NaSnS2 (I-42m) by r2SCAN => volume 22.9 Å³/atom
Li2WO4 (P-1) by r2SCAN => volume 10.6 Å³/atom [expt.: Li2WO4 (C2/c): volume 10.36 Å³/atom (diffraction)]